Zn5Se3STe (space group Cm) (-1% biaxial strain in the (001) plane) was studied in CHGNet 0.3.0 (machine-learned potential), where its atomic volume equals 23.9 Å³ per atom. Fr5CuO2Po (space group P4/mmm) (+0.5% uniaxial strain parallel to [110]) was studied in r2SCAN+rVV10, where its atomic volume equals 39.6 Å³ per atom. AgAuN4Te2 (space group P-1) (+1.5% uniaxial strain parallel to [010]) was studied in HSE06+D3, where its atomic volume equals 28.2 Å³ per atom. SiGe5O12 (space group P1) was studied in DFT (PBEsol), where its atomic volume equals 13.4 Å³ per atom. MgPtP (space group P-6m2) was studied in SevenNet-l3i5 (machine-learned potential), where its atomic volume equals 17.8 Å³ per atom. Be4S3O (space group P-43m) was studied in r2SCAN-L, where its atomic volume equals 12.2 Å³ per atom. InAl2PSb2 (space group Imm2) was studied in DFT (PBEsol), where its atomic volume equals 27.6 Å³ per atom. In experiments on unstrained Sn (Fd-3m), the volume is 34.19 Å³/atom (diffraction). Within HSE06 hybrid DFT, α-Sn (space group Fd-3m) (+1.2% biaxial strain in the (001) plane) is found to have an atomic volume of 35.6 Å³ per atom. NiAs-type ScTe (-1.5% uniaxial strain parallel to [11-20]) was studied in r2SCAN meta-GGA, where its atomic volume equals 25.5 Å³ per atom. Within SevenNet-l3i5 (machine-learned potential), ZrPb3O8 (space group C222) is found to have an atomic volume of 16.3 Å³ per atom. As measured, LiO (P63/mmc) at ambient pressure has a volume of 8.47 Å³/atom (diffraction). LiO (space group P42/mnm) (at 6 GPa) was studied in DFT (PBEsol), where its atomic volume equals 8.6 Å³ per atom. Within TPSS, Mg3InN3 (space group P4/mmm) is found to have an atomic volume of 12.7 Å³ per atom.